First-principles data

formula & symmetry & system & experimental value & method & remark & result \\
\hline
Ga2S2Te & I41md & +2.4% biaxial strain in the (001) plane & - & PBEsol & doubtful & orientationally averaged effective hole mass (harmonic average) 1.929 mₑ \\
Os & P63/mmc & - & a = 2.74, c = 4.32 Å (hcp, 298 K), density 22.4 g/cm³ (hcp, 298 K) & PBEsol & - & lattice parameter a 2.724 angstrom; length of lattice vector c 4.305 angstrom; density 22.83 g/cm³; avg. NN distance r$_{NN}$ 2.666 angstrom \\
In$_{6}$As$_{5}$N & P31m & (0001) biaxial strain, ε = -2.4% & - & PBEsol & - & E$_{strained}$ − E$_{unstrained}$ 12.69 meV/atom; mean in-plane stress (negative in compression) -3.343 GPa \\
W4S7Se & P3m1 & +0.8% uniaxial strain along [1-100] & - & PET-OMat-S+D3(BJ) (machine-learned potential) & - & volume 18.0 A^3/atom \\
NiRu & P4/mmm & -1.5% [100] uniaxial strain & - & PET-OMat-S (machine-learned potential) & - & lowest q = 0 optical phonon frequency ν$_{opt}$ (minus sign if imaginary) 180.2 cm⁻¹ \\
Sn2SSe & P4/mmm & - & - & r2SCAN & - & volume 26.0 A^3/atom \\
PbCdS$_{2}$ & Pmmn & - & - & PBEsol & - & lowest q = 0 optical phonon frequency ν$_{opt}$ (minus sign if imaginary) -40.82 cm⁻¹; mean electronic dielectric constant ε$_{∞}$ 13.00; mean long-wavelength refractive index 3.605 \\
TiZrHfN$_{3}$ & Imm2 & (001) biaxial strain, ε = -0.8% & - & PET-MAD-S 1.6 (machine-learned potential) & - & volume 11.1 A^3/atom \\
MoTa$_{5}$C$_{3}$N$_{3}$ & P3m1 & +2% [11$\bar{2}$0] uniaxial strain & - & LDA & - & volume 10.5 A^3/atom \\
Cd$_{6}$S$_{3}$SeTe$_{2}$ & P3m1 & +0.75% [11$\bar{2}$0] uniaxial strain & - & PET-OMAD-S (machine-learned potential) & - & volume 28.3 A^3/atom \\
VTiW$_{2}$O$_{8}$ & Immm & - & - & PBE & not the ground state & formation energy -2.31 eV atom⁻¹ \\
Zr$_{5}$SiN$_{8}$ & R$\bar{3}$m & - & - & PBE & - & volume 12.9 A^3/atom \\
Mn2STe & Cm & - & - & HSE06 & - & magnetic moment 0.00 μB per atom \\
CuNaRbBr$_{4}$ & I$\bar{4}$m2 & - & - & r2SCAN & - & max. atomic spin moment m$_{s}$ 0.493 μ_B \\
huntite-type Fe$_{3}$LaB$_{4}$O$_{12}$ & - & (0001) biaxial strain, ε = +1.5% & - & HSE06 & not the ground state & max. atomic spin moment m$_{s}$ 4.285 μ_B \\
ordered In0.5Al0.25Ga0.25As & Pm, #6 & - & - & PBEsol & doubtful: the gap is so narrow that the bands may be inverted & CBM effective mass 0.02 mₑ \\
PtSe$_{2}$ & P$\bar{3}$m1 & at the lattice parameters of PtS$_{2}$ & - & LDA & - & electronic density of states near the Fermi level (within about 0.2 eV) 0.285 states/eV per atom \\
ReSSe & P$\bar{3}$m1 & - & - & PBE+D3(BJ) & - & volume 17.8 A^3/atom \\
Ta$_{2}$SiGe & Pmm2 & +1.5% uniaxial deformation along [010], cell otherwise fixed & - & WC & - & electronic density of states near the Fermi level (within about 0.2 eV) 0.361 states/eV per atom; average Fermi velocity 6.993 10⁵ m/s \\
CdZnO2 & P3m1 & -0.5% biaxial strain in the (0001) plane & - & SevenNet-l3i5 (machine-learned potential) & - & volume 14.6 A^3/atom \\
BiCd$_{2}$Br & P3m1 & - & - & HSEsol & - & calculated E$_{g}$ 0.00 eV \\
Lu2ScInN4 & R3m & - & - & PET-MAD-S 1.6+D3(BJ) (machine-learned potential) & - & elastic stiffness coefficient c$_{44}$ 111.2 GPa \\
Zr$_{2}$SrBaO$_{6}$ & Pmm2 & - & - & MACE-MPA-0 (machine-learned potential) & - & volume 15.1 A^3/atom \\
ZnMgSi$_{2}$O$_{6}$ & R3 & - & - & PBEsol & - & orientationally averaged effective hole mass (harmonic average) 2.194 mₑ \\
SnZrCa$_{2}$O$_{6}$ & P4/mmm & - & - & PBE & doubtful & orientationally averaged effective hole mass (harmonic average) 1.438 mₑ \\
delafossite AgAlO2 & R-3m & -1.2% uniaxial strain along [0001] & - & HSE06@PBE & - & calculated minimum direct band gap 4.130 eV \\
HfTeSe & P$\bar{3}$m1 & - & - & PBE+D3(BJ) & - & calculated E$_{g}$ 0.00 eV \\
NbTiBa$_{2}$O$_{6}$ & Fm$\bar{3}$m & - & - & LDA & - & volume 12.8 A^3/atom \\
NbTiC$_{2}$ & P4/mmm & - & - & PBEsol & - & volume 10.5 A^3/atom \\
AlGa$_{4}$InSb$_{6}$ & P3m1 & - & - & PET-MAD-S 1.6 (machine-learned potential) & - & isotropic shear modulus μ (Hill approximation) 27.49 GPa; Young's modulus E in the Hill approximation 69.19 GPa; elastic stiffness coefficient c$_{11}$ 88.25 GPa; elastic stiffness coefficient c$_{12}$ 31.26 GPa; elastic stiffness coefficient c$_{13}$ 21.83 GPa; elastic stiffness coefficient c$_{33}$ 103.5 GPa \\
Hg$_{2}$GeSe$_{4}$ & I$\bar{4}$ & - & - & RPBE & - & formation energy -0.32 eV atom⁻¹ \\
L11 PtCo & R$\bar{3}$m & antiferromagnetic order between adjacent (11$\bar{2}$0) planes & PtCo (P4/mmm): ordered moment 1.7 μB (powder, for Co, neutron diffraction) & PBE & - & electronic density of states near the Fermi level (within about 0.4 eV) 1.825 states/eV per atom; max. atomic spin moment m$_{s}$ 1.513 μ_B \\